{"formula": "Br1 Cu1 Hg1 S1", "sg": "#51", "case": "(100) in-plane biaxial strain of +3%", "xc": "DFT (PBE)", "volume [Å3/atom]": 26, "experimental value": "unstrained Br1 Cu1 Hg1 S1 (Pmma): volume 23.77 Å³/atom (diffraction)"}
{"formula": "In1 S1 Sc1 Te2", "case": "ultrathin sheet, isotropic in-plane strain of +1%", "xc": "LAK", "strain energy E_s [meV per atom]": 1.646, "average in-plane stress σ_2D (+ tensile, − compressive) [N/m]": 1.070}
{"formula": "SrZn2Ge2", "sg": "I4/mmm", "xc": "BLYP", "volume [Å3/atom]": 23}
{"formula": "Lu1 O8 Ta2 Y1", "sg": "#5", "case": "uniaxially strained by +1% along [010]", "xc": "MACE-MPA-0 (machine-learned potential)", "volume [Å3/atom]": 12}
{"formula": "Nb1 S1 Se1", "case": "ultrathin sheet, isotropic in-plane strain of +2%", "xc": "DFT (PBEsol)", "average nearest-neighbor distance ⟨d_NN⟩ [Å]": 2.514, "distance between the outermost atomic planes [Å]": 3.175, "minimum first-shell distance around Nb [Å]": 2.465, "maximum distance from Nb to its first-shell neighbors [Å]": 2.611}
{"formula": "distrontium nitride", "sg": "#166", "xc": "r2SCAN meta-GGA", "DOS within ~0.2 eV of E_F [states/eV per atom]": 0.289, "average Fermi velocity [10⁵ m/s]": 5.122}
{"formula": "LuGaO3", "sg": "P63/mmc", "case": "-0.5% biaxial strain in the (0001) plane", "xc": "DFT (PBEsol)", "cell parameter a [Å]": 3.401, "c-axis length [Å]": 11.63, "density [g cm⁻³]": 8.345, "average nearest-neighbor distance ⟨d_NN⟩ [Å]": 1.981, "minimum first-shell distance around O [Å]": 1.913, "maximum distance from O to its first-shell neighbors [Å]": 1.963, "experimental value": "unstrained LuGaO3 (phase not stated): density 8.8 g/cm³"}
{"formula": "Al3 In1 P4", "sg": "#38", "case": "uniaxially strained by +0.75% along [100]", "xc": "HSE06@PBE", "calculated band gap [eV]": 2.2}